{"formula": "half-Heusler LiMgBi", "sg": "F-43m", "xc": "optB88-vdW", "Poisson's ratio (Voigt–Reuss–Hill average)": 0.225, "aggregate compressional wave velocity VP [km s⁻¹]": 3.494, "polycrystalline transverse sound velocity [km s⁻¹]": 2.082, "Debye temperature ΘD from the average sound velocity [K]": 230.6}
{"formula": "MoCo3", "sg": "Pm-3m", "xc": "DFT (PBEsol)", "magnetic moment per atom [μ_B/atom]": 0.13}
{"formula": "RuCo2PdSi8", "sg": "P2/m", "xc": "DFT (PBE)", "electronic DOS in a window of about ±0.4 eV centered on the Fermi energy [states/eV per atom]": 0.345}
{"formula": "Al3P2As", "sg": "Pmm2", "case": "[001], [100] shear strain component = +2.4%", "xc": "DFT (PBE)", "hole effective mass (harmonic mean over directions) [m0]": 0.322, "E_strained − E_unstrained [meV/atom]": 2.239, "shearing stress [GPa]": 1.377}
{"formula": "Ag2CrMn3O8", "sg": "R-3m", "xc": "PBE+U", "ΔEf [eV atom⁻¹]": -1.62}
{"formula": "ordered W0.5Mo0.5S2", "sg": "P-6m2", "case": "biaxially strained by +1% in the (0001) plane", "xc": "HSE06@PBE", "theoretical E_gap [eV]": 1.27, "experiment": "unstrained W0.5Mo0.5S2 (alloy, P63/mmc): band gap 1.4 eV (photoluminescence at ambient conditions)"}
{"formula": "B2 TaRu", "sg": "Pm-3m", "xc": "DFT (PBEsol)", "atomic volume [Å^3/atom]": 15.5, "experiment": "volume 16.19 Å³/atom (diffraction)"}
{"formula": "ordered Sn0.5Si0.5O2", "sg": "P2", "case": "biaxially strained by +1% in the (001) plane", "xc": "SevenNet-0 (machine-learned potential)", "E_strained − E_unstrained [meV/atom]": 0.412, "average in-plane normal stress (+ tensile, − compressive) [GPa]": 0.412}
{"formula": "rock-salt CuO", "xc": "LDA (VWN)", "electronic DOS in a window of about ±0.2 eV centered on the Fermi energy [states/eV per atom]": 0.734, "Fermi velocity averaged over the Fermi surface [10⁵ m/s]": 4.646}
{"formula": "InGaAsSb", "sg": "R3m", "xc": "PET-OMat-S (machine-learned potential)", "lowest zone-center optical phonon frequency (negative if imaginary) [1/cm]": 40.89}
{"formula": "6H-SiC", "sg": "P63mc", "case": "initial space group P63mc, form 2", "xc": "Tersoff (force field)", "energy difference ΔE with respect to the R3m phase [meV/atom]": 0.00}
{"formula": "TiIrPd2Si4", "sg": "Pm", "case": "biaxially strained by +2% in the (001) plane", "xc": "DFT-LDA", "theoretical E_gap [eV]": 0.00}
{"formula": "Ga2Al2P3As", "sg": "Pm", "case": "biaxially strained by +2.4% in the (100) plane", "xc": "PBE+D3(BJ)", "atomic volume [Å^3/atom]": 21.8}
{"formula": "TaNb2VO10", "sg": "Pm", "xc": "r2SCAN meta-GGA", "ΔEf [eV atom⁻¹]": -2.80}
{"formula": "WTiSi2", "sg": "Pmc21", "case": "+1% [001] uniaxial strain", "xc": "DFT (PBEsol)", "atomic volume [Å^3/atom]": 14.2}
{"formula": "Co5Cu3", "sg": "Fmm2", "xc": "SevenNet-0 (machine-learned potential)", "atomic volume [Å^3/atom]": 11.4}
{"formula": "InAlPSb", "sg": "R3m", "case": "+2.4% biaxial strain in the (0001) plane", "xc": "PET-OMat-S (machine-learned potential)", "atomic volume [Å^3/atom]": 28.9}
{"formula": "ordered Sn0.2Si0.8C", "sg": "R3m", "xc": "MACE-MPA-0+D3(BJ) (machine-learned potential)", "K0 [GPa]": 201}
{"formula": "Ba2ZrTiO6", "sg": "Amm2", "xc": "DFT (PBE)", "atomic volume [Å^3/atom]": 14.5}
{"formula": "cubic WO3", "xc": "DFT-LDA", "K0 [GPa]": 261, "experiment": "WO3 (P21/c): bulk modulus 27 GPa"}
{"formula": "WNbS4", "sg": "P-6m2", "case": "-0.5% biaxial strain in the (0001) plane", "xc": "DFT (PBE)", "electronic DOS in a window of about ±0.2 eV centered on the Fermi energy [states/eV per atom]": 0.409}
{"formula": "B2 IrAl", "sg": "Pm-3m", "xc": "DFT (PBE)", "VRH shear modulus G [GPa]": 88.96, "E_Hill [GPa]": 236.4, "elastic stiffness constant C11 [GPa]": 299.7, "elastic stiffness constant C12 [GPa]": 194.9, "elastic stiffness constant C44 [GPa]": 126.8}
{"formula": "ordered CdSe0.5Te0.5", "sg": "R3m", "case": "biaxially strained by +1% in the (0001) plane", "xc": "Stillinger-Weber (force field)", "atomic volume [Å^3/atom]": 31.1}
{"formula": "zinc-blende InP", "sg": "F-43m", "xc": "PET-OMat-S (machine-learned potential)", "VRH shear modulus G [GPa]": 30.76, "E_Hill [GPa]": 78.45, "elastic stiffness constant C11 [GPa]": 84.81, "elastic stiffness constant C12 [GPa]": 44.83, "elastic stiffness constant C44 [GPa]": 41.07, "Poisson's ratio (Voigt–Reuss–Hill average)": 0.275, "experiment": "shear modulus 33 GPa, Young's modulus 95 GPa (polycrystal), C11 102.2 GPa (zinc blende, 300 K), C12 56.1 GPa (298 K), C44 46 GPa, Poisson's ratio 0.36"}